DFT results

When SnCd2Ge2Te3Se2 (P3m1) is calculated with DFT (r2SCAN), the shear modulus G is 16 GPa and the modulus of elasticity is 43 GPa. We ran HSE06, with r2SCAN's spin-orbit correction and a shift set by hand on iridium diphosphide (Fdd2) (wavelength: 630, thickness: 600, diameter: 10, bias: 0.5, gap: HSE06, bands: semilocal, shift: -0.037) (remark: with an input set by hand) and found that its calculated photodiode band gap is 1.05 eV. We ran r2SCAN+rVV10 on nitrogen(III) fluoride (R3m) and found that its mean atomic volume is 14.2 Å³/atom. We ran Boltzmann equation in r2SCAN on marcasite-type iron diselenide and found that its fractional contribution of intermode tunnelling to κph at T = 300 K from the phonon Boltzmann equation in r2SCAN is 0.28 %, its lattice thermal conductivity anisotropy ratio κ_max/κ_min at 300 K (BTE, r2SCAN) is 1.17, its smallest principal value of the lattice thermal conductivity tensor at 300 K from the Boltzmann transport equation with r²SCAN is 25.30 W/m-K, its average phonon linewidth-to-frequency ratio at 300 K from the Boltzmann transport equation with r2SCAN is 0.23 % and its κl,avg at T = 300 K (r²SCAN) is 27.54 W/m-K. Measurements on it find a thermal conductivity of 7.96 W/(m K) (polycrystal, 99.7% dense, 300 K, less the electrons' part, laser flash). When the (100) surface of InPaO3 (Pm-3m) is calculated with DFT (r2SCAN) (remark: may be polar), the surface energy is 0.91 J m⁻². We ran r2SCANh on the Ti-Pd-Pb compound TiPdPb (F-43m) and found that its mean atomic volume is 20.3 Å³/atom. When indium gallium aluminum nitride (InGa12AlN14) (Pmc2_1) is calculated with r2SCAN's bands fitted to HSE06's (with spin-orbit coupling), the bandgap of the input band structure (HSE06 with SOC) is 2.96 eV. When calcium hafnium boride (CaHf3B8) (P6/mmm) (spin-orbit: if heavy) is calculated with the bands' velocities (r2SCAN, with PBEsol's spin-orbit correction), the plasma frequency (r2SCAN, with any SOC correction) is 4.00 eV. When the (101) facet of Hf-V-Mo compound HfVMo (Imma) is calculated with DFT (r2SCAN), the surface energy is 2.70 J m⁻². When Ca2LiSbO (P4/mmm) is calculated with hybrid DFT (HSE06), the HSE06 minimum same-k energy spacing from the lowest conduction band to the next near the conduction band minimum (up to 5 eV) is 1.34 eV and the HSE06 mean effective mass m* of the heavier charge carrier is 0.20 m0. When cerium tantalum sulfide (CeTa3S6) (R32) is calculated with DFT (r2SCAN) (remark: the magnetic order is undecided), the net magnetization is 0.06 T. We ran an independent-particle absorption spectrum (r2SCAN, shifted to HSE06's gap) on manganese chromium niobium oxide (MnCrNbO6) (P312) (gap: HSE06, wavelength: 193, thickness: 500) and found that its calculated absorption onset relative to the band gap is 0.11 eV, its RI at 193 nm is 2.28 and its Δn(193 nm) is 0.113. When Cd2AuGaTe4 (I-4) is calculated with r2SCAN+rVV10, the density ρ is 6.49 g/cm3 and the crystal binding energy relative to isolated atoms is 2.77 eV per atom. We ran r2SCAN+rVV10 on the (001) surface of Rb2CdGeTe4 (Fddd) and found that its surface energy is 0.21 J m⁻². We ran r2SCAN+rVV10 on HfRhBi (P63mc) and found that its E_form is -0.39 eV per atom. We ran r2SCAN+rVV10 on germanium monoselenide (Pnnm) and found that its mean atomic volume is 24.1 Å³/atom. In experiments on GeSe (Pnma), the volume is 22.91 Å³/atom (diffraction).